{"formula": "orthorhombic TiNiSi", "sg": "Pnma", "xc": "PET-OMat-S (machine-learned potential)", "atomic volume [Å^3/atom]": 13.2, "measured": "volume 13.19 Å³/atom (diffraction)"}
{"formula": "ordered Cs₂SiAs₀.₅P₁.₅", "sg": "Cm", "xc": "DFT-PBEsol", "atomic volume [Å^3/atom]": 32.8}